DFT results

At the RPBE+D3 level, InAlSb2 in P-4m2, #115 (biaxial ε_∥ = -2.25%, (001) plane) shows a V/N of 32 Å³ per atom. At the GFN1-xTB (tight binding) level, alpha-Ga4GeO8 (at 12 GPa) shows a V/N of 10 Å³ per atom. In the lab, Ga4GeO8 (C2/m) at ambient pressure shows a volume of 10.84 Å³/atom (diffraction). According to MACE-MPA-0 (machine-learned potential), rock-salt LaAs (uniaxial strain ε = +0.5% along [110]) has a V/N of 30 Å³ per atom. Experiment gives unstrained LaAs (Fm-3m) a volume of 28.72 Å³/atom (diffraction). At the PET-MAD-S 1.6 (machine-learned potential) level, La2Au3Sb in Pmm2, #25 (biaxial ε_∥ = +1%, (001) plane) shows a V/N of 26 Å³ per atom. At the PBE+D3(BJ) level, Mg7PbSe6Te2 in Amm2 shows a V/N of 30 Å³ per atom. According to SevenNet-l3i5+D3(BJ) (machine-learned potential), K4NaCl5 in C2/m (+1% biaxial strain in the (001) plane) has a V/N of 29 Å³ per atom. At the PBE level, GdYP2 in R-3m shows a V/N of 23 Å³ per atom. At the PBE+D3(BJ) level, CoSnH3 in Cmcm, #63 (uniaxial strain ε = +1.5% along [001]) shows a V/N of 10 Å³ per atom. At the PBE level, NaLaSn2O6 in Imm2 (at 12 GPa) shows a V/N of 12 Å³ per atom. At the PBE level, rock-salt PbSe in Fm-3m shows a V/N of 30 Å³ per atom. In the lab, it shows a volume of 28.71 Å³/atom (diffraction). According to PBEsol, rutile GeO2 in P4_2/mnm, #136 has a V/N of 9 Å³ per atom. Experiment gives it a volume of 9.23 Å³/atom (diffraction). At the PBEsol+D3 level, NaLiSO4 in P6_3, #173 shows a V/N of 13 Å³ per atom. Experiment gives NaLiSO4 (P31c) a volume of 11.83 Å³/atom (296 K, diffraction). According to PBE+D3(BJ), InSbTe3 in R3m (-1% uniaxial strain along [11-20]) has a V/N of 31 Å³ per atom. At the CHGNet 0.3.0+D3(BJ) (machine-learned potential) level, Al4P2AsSb in Pmm2, #25 (at 8 GPa) (remark: doubtful: it relaxed to a cell whose proportions differ from the given one's by over 8%) shows a V/N of 20 Å³ per atom. At the PBE level, Lu2Ge2O5 in P-3m1, #164 (at 8 GPa) shows a V/N of 13 Å³ per atom. According to SevenNet-0 (machine-learned potential), Fe2PtPd in Cmcm, #63 has a V/N of 14 Å³ per atom. At the PET-OMat-S (machine-learned potential) level, Li4SiGeO6 in Cm, #8 shows a V/N of 11 Å³ per atom. According to PET-OMAD-S (machine-learned potential), K2CdSiSe4 in I-4, #82 has a V/N of 29 Å³ per atom. At the LDA level, Ge11Sn in P3m1, #156 shows a V/N of 23 Å³ per atom. At the rev-vdW-DF2 level, ScGe2SbTe5 in P3m1, #156 shows a V/N of 29 Å³ per atom. At the PBE+D3(BJ) level, trigonal Mg3As2 (biaxial ε_∥ = -2%, (10-10) plane) shows a V/N of 21 Å³ per atom. In the lab, unstrained Mg3As2 (Pn-3m) shows a volume of 22.70 Å³/atom (diffraction). According to PBEsol, HfWO5 in I4mm, #107 (at 9 GPa) has a V/N of 18 Å³ per atom. According to GFN1-xTB (tight binding), InAl2P3 in Pmm2, #25 has a V/N of 23 Å³ per atom. According to PBEsol, Cs2SbCl6 in I4_1/amd, #141 (biaxial ε_∥ = -3%, (100) plane) has a V/N of 30 Å³ per atom. According to PBE+D3(BJ), InAlBi2 in P3m1, #156 has a V/N of 35 Å³ per atom. At the PET-OMAD-S+D3(BJ) (machine-learned potential) level, NaLiNb2O6 in R3, #146 (biaxial ε_∥ = +1.6%, (11-20) plane) shows a V/N of 11 Å³ per atom. At the SevenNet-0 (machine-learned potential) level, ScCdInO4 in R3m, #160 (at 2.5 GPa) shows a V/N of 14 Å³ per atom. At the GFN1-xTB (tight binding) level, ZrTi4N5 in I4/m, #87 (uniaxial strain ε = -1.5% along [100]) shows a V/N of 9 Å³ per atom. At the PW91 level, YAlN2 in P4/mmm, #123 shows a V/N of 12 Å³ per atom. At the LDA level, zinc-blende InSb in F-43m, #216 shows a V/N of 34 Å³ per atom. In the lab, it shows a volume of 33.85 Å³/atom (diffraction). At the r2SCAN level, ZrSi in Cmmm, #65 shows a V/N of 18 Å³ per atom. Experiment gives ZrSi (Cmcm) a volume of 17.49 Å³/atom (diffraction). According to PBEsol, In6P5As in Pm, #6 has a V/N of 26 Å³ per atom.